Simulation summary

Experiment gives BP (F-43m) a volume of 11.68 Å³/atom (diffraction). wurtzite boron monophosphide was studied in PBE, where its cell volume per atom equals 11.7 Å3/atom.
Within PBEsol, hexagonal trinickel carbide in P6322 is found to have a theoretical band gap of 0.00 eV.
Experimentally, NaBi (P4/mmm) has a = 3.47, c = 4.81 Å (NaBi type) and a density of 6.65 g/cm³ (X-ray). Within PBEsol, CuAu-type NaBi is found to have a lattice parameter a of 3.364 Å, a c-axis length of 4.899 Å, a ρ of 6.950 g cm⁻³ and a mean nearest-neighbour (NN) spacing of 3.364 Å.
Within PBEsol, tetragonal MgZn2O3 in I-4m2 is found to have an electron effective mass m* of 0.22 mₑ.
cubic BaSr3Cl8 in Pm-3m was studied in PET-OMAD-S (machine-learned potential), where its cell volume per atom equals 28.5 Å3/atom.
In experiments on KCl (Fm-3m) at ambient pressure, a = 6.29 Å (300 K) and the density is 1.98 g/cm³ (specific gravity). Within PBEsol, muriate of potash (P = 4 GPa) is found to have a lattice parameter a of 5.946 Å, a ρ of 2.356 g cm⁻³, a mean nearest-neighbour (NN) spacing of 2.973 Å, a minimum distance from K to its nearest neighbors of 2.973 Å, a distance from K to its farthest first-shell neighbor of 2.973 Å and a volume change of -13.79 %.
Measurements on ZnSe (F-43m) find a band gap of 2.58 eV (298 K). Within GW (G₀W₀@PBEsol), zinc monoselenide is found to have a theoretical band gap of 2.33 eV.
As measured, unstrained BN (F-43m) has a volume of 5.91 Å³/atom (diffraction). BN in F-43m (+1% biaxial strain in the (111) plane) was studied in PBE, where its cell volume per atom equals 6.1 Å3/atom.
Within PBEsol, SiGe in Pmma is found to have a GH of 56.27 GPa, an E_VRH of 137.1 GPa, a Poisson's ratio (Hill) of 0.218, an empirically estimated Vickers hardness of 8.497 GPa and a polycrystalline longitudinal sound velocity of 6.302 km s⁻¹.
Within PW91, Li2CN2 in I4/mmm (at 3 GPa) is found to have a theoretical Eg^dir of 3.846 eV.
Within PBEsol, tetragonal Cd3HgS4 in P-4m2 is found to have a B0 of 61 GPa.
In experiments on RuAl (Pm-3m), the volume is 13.39 Å³/atom (diffraction). Within PBE, CsCl-type ruthenium monoaluminide is found to have a cell volume per atom of 13.7 Å3/atom.
Within PET-OMat-S (machine-learned potential), tetragonal LiBeSb in P4/nmm is found to have a lowest zone-centre optic mode frequency (negative when imaginary) of 19.84 cm^-1.
In experiments on SiC (3C, F-43m), the smallest direct gap is 6.0 eV (298 K). Within PBEsol+D3(BJ), 2H-carborundum in P63mc is found to have a theoretical Eg^dir of 3.846 eV.
Measurements on LiI (Fm-3m) find a highest zone-centre phonon of 144 cm⁻¹ (film, far-infrared transmission). rock-salt lithium iodide ((001) in-plane biaxial strain of +0.75%) was studied in PBEsol (remark: without LO-TO splitting), where its maximum zone-center phonon frequency (no LO-TO splitting) equals 172 cm^-1.
Within PW91, beta-dimagnesium silicide (uniaxial [001] strain of -3%) is found to have a strain energy per atom of 6.836 meV/atom and a longitudinal stress in uniaxial tension (+) or compression (−) of -3.409 GPa.
In the lab, unstrained BeO (P63mc) shows a bulk modulus of 224 GPa (polycrystal, 293 K). wurtzite beryllium monoxide in P63mc ((0001) in-plane biaxial strain of -0.5%) was studied in PBEsol, where its B0 equals 226 GPa.
Within r2SCAN, Ta2Si in I4/mcm (at 8 GPa) is found to have a (ρλ)_c of 15.02 10⁻¹⁶ Ω m².
Measurements on KH (Fm-3m) find a density of 1.43 g/cm³ (298 K) and a = 5.698 Å (rocksalt). cubic potassium hydride in Fm-3m was studied in PBEsol, where its ρ equals 1.536 g cm⁻³, its mean nearest-neighbour (NN) spacing equals 2.788 Å, its lattice parameter a equals 5.576 Å and its ⟨d⟩ from the K site to its 6 NNs equals 2.788 Å.
Within r2SCAN, KNa2CuO2 in I4mm (at 4 GPa) (remark: doubtful) is found to have a hole eff. mass (directional harmonic avg.) of 2.435 mₑ.
Within LDA, cubic boron monoarsenide (uniaxial [111] strain of +3.6%) is found to have a strain energy per atom of 17.41 meV/atom and a longitudinal stress in uniaxial tension (+) or compression (−) of 11.38 GPa.
trigonal TaWSi in P3m1 was studied in PBE, where its electronic density of states near the Fermi level (within about 0.2 eV) equals 0.561 states/eV per atom and its mean Fermi speed equals 5.121 10⁵ m/s.
antifluorite sodium monosulfide in Fm-3m was studied in GW (G₀W₀@PBE), where its theoretical Eg^dir equals 4.265 eV.
When Al (Fm-3m) is measured, the plasma energy is 12.5 eV (Drude fit to optical data) and the product of resistivity and mean free path is 7.6 10⁻¹⁶ Ω m² (single crystal, by Fuchs' model, residual resistivity against thickness). aluminium was studied in PBE+D4, where its electronic density of states near the Fermi level (within about 0.2 eV) equals 0.383 states/eV per atom, its mean Fermi speed equals 14.87 10⁵ m/s, its Drude plasma energy ħω_p averaged over directions equals 12.43 eV and its orientationally averaged ρλ figure of merit equals 5.008 10⁻¹⁶ Ω m².